DFT results

compound; symmetry; case; expt.; theory; remark; result
Ba2SnTiO6; Fm-3m; -; -; PBE0-1/3; -; "calculated max. energy gap near EF 6.222 eV; calculated gap between the highest occupied and lowest unoccupied levels 6.222 eV"
In5Ga3Se5S3; P3m1, trigonal; N dopant on a S site (N_S) (site 1 of 3), 1 of 9 replaced; -; HISS; doubtful; "calculated max. energy gap near EF 0.786 eV; total spin magnetic moment of the cell 1 μ_B; largest single-site spin moment (m_max) 0.502 μ_B"
BeCN2; I-42d, tetragonal; -; -; DFT (PBEsol); -; "calculated max. energy gap near EF 4.295 eV; calculated gap between the highest occupied and lowest unoccupied levels 4.295 eV"
RuCd2C6N6; P-31m, trigonal; As dopant on a N site (As_N), As doping level: 5.56%; -; HSE06 hybrid DFT; -; "calculated max. energy gap near EF 3.205 eV; calculated gap between the highest occupied and lowest unoccupied levels 3.205 eV"
BiSb5Se6Te3; P1, triclinic; neutral vacancy on the Sb sublattice (V_Sb) (site 1 of 5), 30 atoms/cell; -; HSE06+D3(BJ); -; "calculated max. energy gap near EF 0.752 eV; calculated gap between the highest occupied and lowest unoccupied levels 0.000 eV"
akimotoite (MgSiO3); -; Be dopant on a Si site (Be_Si), 1 of 14 replaced; undoped MgSiO3 (enstatite, Pbca): band gap 8.8 eV (300 K, normal-incidence specular reflectance); DFT (PBEsol); -; "calculated max. energy gap near EF 5.394 eV; calculated gap between the highest occupied and lowest unoccupied levels 0.126 eV"
Cs2RbGaF6; Fm-3m, cubic; Se dopant on a F site (Se_F), 1 of 18 replaced; -; HSE06 hybrid DFT; -; "calculated max. energy gap near EF 4.155 eV; calculated gap between the highest occupied and lowest unoccupied levels 0.000 eV; total spin magnetic moment of the cell 1 μ_B; largest single-site spin moment (m_max) 0.645 μ_B"
KNb3O8; P21/m; Ta substituting for Nb (4-fold site), 1 in 12; undoped KNb3O8 (Cmcm): band gap 3.7 eV (powder); r2SCAN-L; -; "calculated max. energy gap near EF 2.708 eV; calculated gap between the highest occupied and lowest unoccupied levels 2.708 eV"
c-Zr3N4; I-43d, cubic; Ca dopant on a Zr site (Ca_Zr), 1 of 12 replaced; undoped Zr3N4 (cubic (c-Zr3N4), I-43d): band gap 1.6 eV; r2SCAN meta-GGA; -; "calculated max. energy gap near EF 1.274 eV; calculated gap between the highest occupied and lowest unoccupied levels 0.000 eV"
Cs2PtCl4; P4/mmm; Ga substituting for Pt, 1 in 4; -; WC; -; "calculated max. energy gap near EF 1.063 eV; calculated gap between the highest occupied and lowest unoccupied levels 0.349 eV"
MgTaRuIr; F-43m, cubic; -; -; HSE06 hybrid DFT; -; "calculated max. energy gap near EF 0.442 eV; calculated gap between the highest occupied and lowest unoccupied levels 0.442 eV"
SnSSe; P6_3mc, hexagonal; neutral Se self-interstitial (Se_i), 24 atoms/cell; SnSSe (alloy, P-3m1): band gap 1.59 eV (nanostructure, diffuse reflectance); HSE06+D3(BJ); -; "calculated max. energy gap near EF 0.642 eV; calculated gap between the highest occupied and lowest unoccupied levels 0.000 eV"
Mg2ZnSSe2; Cmc2_1, orthorhombic; Te dopant on a Se site (Te_Se), 1 of 16 replaced; -; HSE06 hybrid DFT; -; "calculated max. energy gap near EF 3.399 eV; calculated gap between the highest occupied and lowest unoccupied levels 3.399 eV"
Zn3Ta2O8; C2/c, monoclinic; -; band gap 4.5 eV (powder, UV-Vis diffuse reflectance); DFT-LDA; -; "calculated max. energy gap near EF 3.683 eV; calculated gap between the highest occupied and lowest unoccupied levels 3.683 eV"
Si2CN4; Aea2, orthorhombic; Sn dopant on a C site (Sn_C), 1 of 4 replaced; -; HISS+SOC; -; "calculated max. energy gap near EF 3.910 eV; calculated gap between the highest occupied and lowest unoccupied levels 3.910 eV"
Ba2AuO2Br; R-3m, rhombohedral; neutral Au antisite on the Br site (Au_Br), 24 atoms/cell; -; rVV10; -; "calculated max. energy gap near EF 2.151 eV; calculated gap between the highest occupied and lowest unoccupied levels 2.151 eV"